formula, symmetry, system, functional, remark, result, expt.
ordered Si0.5Ge0.5, P-4m2, -, DFT-r2SCAN, -, strong-absorption onset (α = 10 μm⁻¹) 2.233 eV; reflectivity at 589 nm 42.33 %; index of refraction at 589 nm 4.714; extinction coefficient at 589 nm 0.205; index of refraction at 193 nm 0.962; extinction coefficient at 193 nm 2.779, -
ZnCuAgY3Al3, P-6, cell parameters taken from Mg3Y3AgCuZn, DFT-r2SCAN, -, "near-Fermi-level density of states (DOS, window half-width ≈ 0.2 eV) 0.463 states/eV per atom", -
C10H8Br2Cl2N2Pt, P-1, -, r2SCAN+D3(BJ), doubtful, hole effective mass m_h* harmonically averaged over directions 3.754 m_e, -
Ni2PtCo3Fe2, Cmmm, -, DFT (LDA), -, formation enthalpy -0.04 eV/atom, -
Co2Sc2Ge3, Cmcm, -, r2SCAN+rVV10, doubtful: it includes the strain energy of another functional's geometry, formation enthalpy -0.59 eV/atom, -
SnZrS4, P-4m2, uniaxial strain ∥ [001]: -2%, DFT-PBEsol, -, ΔE vs. the undeformed cell 1.382 meV/atom; σ_uniaxial (tensile > 0) -0.918 GPa, -
TaSe2, R-3m, cell parameters taken from TaS2, rVV10, -, mean nearest-neighbor separation 2.593 Å; mean bond length between the Se site and its 3 nearest neighbours 2.594 Å, -
C5H4P2O3Se2, P-1, -, r2SCAN+D4, -, static dielectric constant ε_0 4.5, -
CuZn7, R-3m, -, SevenNet-0 (machine-learned potential), -, volume 14.3 A^3/atom, -
ε-SnAg3, -, "[010], [001] shear strain component = +1.5%", DFT-HSE06, -, theoretical electronic band gap 0.00 eV, "unstrained SnAg3 (Pmmn): band gap 0 eV (a metal, no gap)"
ordered In0.8Al0.2P0.6Sb0.4, Imm2, -, DFT-r2SCAN, -, CBM effective mass 0.06 m_e, -
CO2-III, Cmce, at p = 4 GPa, HSE06+D3, doubtful: two programs disagree under rVV10, hole effective mass m_h* harmonically averaged over directions 2.174 m_e, -
ordered RbInAs0.75P0.25, P1, -, DFT-r2SCAN, -, formation enthalpy -0.56 eV/atom, -
ZnO, F-43m, "[110], [001] shear strain component = +2.25%", DFT-HSE06, -, strong-absorption onset (α = 10 μm⁻¹) 2.565 eV; reflectivity at 589 nm 14.99 %; index of refraction at 589 nm 2.264; extinction coefficient at 589 nm 0.001; index of refraction at 193 nm 1.921; extinction coefficient at 193 nm 0.414, unstrained ZnO (phase not stated): refractive index 2.01 (single value)
GaHgLa, P63/mmc, -, r2SCAN+D3(BJ), -, formation enthalpy -0.64 eV/atom, -
chalcopyrite AgAlSe2, I-42d, +1% biaxial strain in the (001) plane, DFT-HSE06, -, unit cell dimension a 6.067 Å; c-axis length 10.81 Å; crystal density 4.886 g cm⁻³; mean nearest-neighbor separation 2.471 Å; smallest first-neighbour distance of silver 2.686 Å; longest center-to-vertex distance in the Ag coordination polyhedron 2.686 Å, "unstrained AgAlSe2 (chalcopyrite, I-42d): a = 5.968, c = 10.77 Å (298 K), density 5.07 g/cm³ (X-ray)"
Hf3ZrO8, P-1, -, B3LYP, doubtful: it includes the strain energy of another functional's geometry, energy relative to the ordered Pm structure -0.197 meV/atom, -
paraelectric TaLiO3, -, -, DFT-r2SCAN, -, C33 301.0 GPa; C44 124.9 GPa; ν_VRH 0.225; v_L (polycrystal) 6.519 km s⁻¹; shear sound speed (polycrystalline) 3.885 km s⁻¹; Debye temperature from elastic wave velocities 582.8 K, "TaLiO3 (R3c): longitudinal speed of sound 6.19 km/s (acoustic velocity for backward Brillouin scattering), transverse speed of sound 3.6 km/s, Debye temperature 504 K (single crystal, from elastic constants, tantalum-rich crystal, from measured elastic constants); TaLiO3 (trigonal, R3c): Poisson's ratio 0.207 (298 K, Hill average of single-crystal elastic constants)"
PtAuAg10, Cm, +0.8% uniaxial strain along [010], EAM (force field), -, ΔE vs. the undeformed cell 0.515 meV/atom; σ_uniaxial (tensile > 0) 1.221 GPa, -
ordered Cd0.75Hg0.25S0.75Se0.25, Amm2, -, DFT-HSE06, -, "theoretical direct gap E_g,dir 1.355 eV; hole effective mass m_h* harmonically averaged over directions 0.323 m_e", -
Nb2Ca4O9, P63/m, -, SevenNet-l3i5 (machine-learned potential), -, C44 38.46 GPa; ν_VRH 0.299; v_L (polycrystal) 6.440 km s⁻¹; shear sound speed (polycrystalline) 3.445 km s⁻¹; Debye temperature from elastic wave velocities 471.1 K, -
Ge3Sn8C, P3m1, -, GFN1-xTB (tight binding), doubtful: it relaxed to a cell whose proportions differ from the given one's by over 8%, volume 27.2 A^3/atom, -
WSSe, P-6m2, ε_biax = -1% in the (0001) plane, optB88-vdW, -, "theoretical direct gap E_g,dir 0.970 eV", "WSSe (alloy, P63/mmc): optical gap 1.77 eV (1 layer, micro-photoluminescence peak)"
C4H9NO2Se, P-1, at p = 1.5 GPa, HSE06+D3(BJ), -, theoretical electronic band gap 5.01 eV, -